When a (11-20)-oriented surface of AlCu (#187) (8.3 Å thick layer) is calculated with DFT-r2SCAN, the vacuum work function is 4.19 eV.

We ran GFN1-xTB (tight binding) on 1T-platinum diselenide and found that its N(E) within ~0.4 eV of EF is 0.327 states/eV per atom.

When cobalt (Co) (#225) is calculated with DFT-PBEsol, the N(E) within ~0.2 eV of EF is 1.142 states/eV per atom, the mean carrier speed at the Fermi energy is 3.742 10⁵ m/s, the spin polarisation in the vicinity of the Fermi level is -73.81 % and the highest spin magnetic moment among all atomic sites is 1.612 μ_B. In the lab, Co (cubic close-packed (fcc), nanocrystalline, Fm-3m) shows an ordered moment of 1.8 μB (film, 21.6 nm, for Co, 300 K, SQUID magnetometry).

We ran PET-OMAD-S+D3(BJ) (machine-learned potential) on InGa4Sb5 (#160) and found that its volume per atom is 28.6 Å3/atom.

When a sheet of Ga8Se7S (Cm) (1 layer) is calculated with HSE06@PBE (remark: doubtful), the electron affinity (EA) is 3.52 eV.

When Hf9Si9C16P2 (#8) (intermediate pair configuration) is calculated with DFT-r2SCAN (remark: doubtful), the defect pairing energy (negative when pairing is favourable) is 2.369 eV.

We ran DFT (LDA) on a (10-11)-oriented surface of SnSb2S2Te2 (#166) (3.5 Å thick layer) and found that its calculated VBM–CBM gap is 0.00 eV.

When RhCd2 (#123) (ε_biaxial = -0.8%, strain plane (001)) is calculated with DFT-PBEsol, the N(E) within ~0.4 eV of EF is 0.381 states/eV per atom.

We ran DFT (LDA) on a (110)-oriented surface of zinc blende indium antimonide (4.6 Å thick layer) and found that its average nearest-neighbor distance is 2.752 Å, its film thickness t from the outermost nuclear positions is 2.911 Å and its smallest interatomic separation is 2.752 Å.

When a (010)-oriented surface of HfMoSi (#62) (5.2 Å thick layer) is calculated with DFT-PBEsol, the average nearest-neighbor distance is 2.565 Å, the film thickness t from the outermost nuclear positions is 3.777 Å and the smallest interatomic separation is 2.478 Å.

We ran DFT-PBEsol on the (010) surface of NaMnH4 (Cmmm) (13.5 Å film) and found that its vacuum work function is 4.63 eV.

When a Ni_{Co} center in TiNbCo4 (#216) (1-in-16 replacement) is calculated with DFT-PBE, the lattice parameter a is 6.693 Å, the mean dopant–neighbour distance over the 6 closest atoms is 2.375 Å and the per-atom volume change ΔV/V0 is 0.130 %.